IrCu3Al6 in P3m1 was studied in r2SCAN, where its bulk modulus equals 130 GPa.

Within r2SCAN, barium carbodiimide in I4/mcm is found to have a bulk modulus of 63 GPa. When BaCN2 (I4/mcm) is measured, the bulk modulus is 69 GPa (tetragonal, powder, 300 K, high-pressure synchrotron X-ray diffraction in diamond anvil cell).

divanadium phosphide in Pnma was studied in r2SCAN, where its bulk modulus equals 219 GPa.

Within r2SCAN, MoOsIr in P2/m is found to have a bulk modulus of 361 GPa.

sodium chlorate in P213 was studied in PBE, where its bulk modulus equals 23 GPa. In experiments on it, the bulk modulus is 25.58 GPa (cubic, 298 K, adiabatic, from single-crystal constants, ultrasonic pulse).

SmIr in Pm-3m was studied in PBE, where its bulk modulus equals 121 GPa.

Within PBE, HfAuGa in P-6m2 is found to have a bulk modulus of 132 GPa.

Within r2SCAN, Be6B2O9 in P21 is found to have a bulk modulus of 219 GPa.

Within r2SCAN+rVV10, BaCdO2 in P3121 is found to have a bulk modulus of 76 GPa.

Within r2SCAN, CaCuGe in P63/mmc is found to have a bulk modulus of 61 GPa.

Within PBE, Ti2VBN2 in Cmcm (spin-paired calculation) is found to have a bulk modulus of 272 GPa.

Within r2SCAN+rVV10, KEuS2 in R-3m is found to have a bulk modulus of 42 GPa.